Q: What does r²SCAN give for BiY2Sm2Sb [I4mm] (remark: 4f moments left out)?
A: The net magnetic moment μ is 0.47 Bohr magnetons per atom.

Task: estimate the HSE result for KBaSb [Pnma].
Answer: theoretical band gap 1.45 eV

Q: What does HSE give for Ge2SiO6 [C2]?
A: The theoretical minimum vertical gap between the valence and conduction bands is 6.15 eV.

Task: estimate the r²SCAN result for Ce4B2Cl5 [Immm].
Answer: formation energy -1.77 eV/atom

Q: What does r²SCAN give for KO3 [P21]?
A: The cell volume per atom is 15.6 Å³/atom.
In the lab, KO3 (I4/mcm) shows a volume of 16.35 Å³/atom (diffraction).

Task: estimate the r²SCAN result for RuSrP [P4/nmm] (spin-unpolarized).
Answer: bulk elastic modulus 47 GPa

Task: estimate the GGA-PBE result for Y2O3 [R-3c].
Answer: formation energy -3.52 eV/atom
Experiment gives Y2O3 (cubic, Ia-3) a formation enthalpy of -455.4 kcal/mol, or -3.95 eV/atom (298 K).

Q: What does r2SCAN+U give for Fe2Co2Sr4O11 [P2/m]?
A: The cell volume per atom is 12.1 Å³/atom.

Task: estimate the r²SCAN result for AlSrSiN3 [Cc].
Answer: crystal density 4.18 g/cm^3, E_hull (compound itself excluded from the hull) 5 meV atom⁻¹ and E_coh 5.54 eV/atom
When AlSrSiN3 (orthorhombic, Cmc21) is measured, the density is 4.145 g/cm³ (calculated from X-ray cell).

Q: What does GW (G0W0 from r2SCAN) give for Mg2CaN2 [P-3m1] (start: r²SCAN)?
A: The theoretical band gap is 3.77 eV.
As measured, Mg2CaN2 (P-3m1) has a band gap of 3.2 eV (trigonal P-3m1, powder, 300 K, diffuse reflectance).

Q: What does GGA-PBE give for Tl2SbBr5 [P21]?
A: The formation energy is -0.75 eV/atom.

Task: estimate the r²SCAN result for KICl2 [Amm2].
Answer: formation energy -1.20 eV/atom

Task: estimate the r²SCAN result for Co2YCaO6 [Imm2].
Answer: largest local moment 0.95 μB, saturation magnetic polarisation J_s 0.12 T and energy gain of the FM state over the most stable alternative spin configuration 28 meV per magnetic atom

Task: estimate the r2SCAN+rVV10 result for Na2KBN2 [I4/mmm].
Answer: cell volume per atom 14.9 Å³/atom

Task: estimate the GGA-PBE result for MgLi8Ge [P4/n].
Answer: formation energy -0.15 eV/atom

Task: estimate the the RPA on formation and cohesion (on PBEsol's orbitals) result for RuTi4B2As [I4/mcm].
Answer: E_coh (RPA) 5.60 eV/atom

Q: What does r²SCAN give for KLaTiO4 [P21/m]?
A: The formation energy is -3.13 eV/atom.

Q: What does r2SCAN0 give for LuLiK2F6 [Fm-3m]?
A: The formation energy is -3.66 eV/atom.

Q: What does r²SCAN give for ThBiRaFrO6 [P42/mmc]?
A: The crystal density is 9.34 g/cm^3 and the E_hull (compound itself excluded from the hull) is 13 meV atom⁻¹.

Task: estimate the r²SCAN result for MgCaLi2N2 [I-42d].
Answer: net magnetic moment μ 0.00 Bohr magnetons per atom

Q: What does r²SCAN give for Sn3NiSr [I4mm]?
A: The formation energy is -0.44 eV/atom.

Task: estimate the r²SCAN result for FeMn3Se5 [Cm].
Answer: net magnetic moment μ 0.00 Bohr magnetons per atom

Q: What does r²SCAN give for ordered Zr0.25Ti0.75Ni3 [P63/mmc]?
A: The formation energy is -0.45 eV/atom.

Q: What does r²SCAN give for CoKAs [P4/nmm]?
A: The formation energy is -0.33 eV/atom.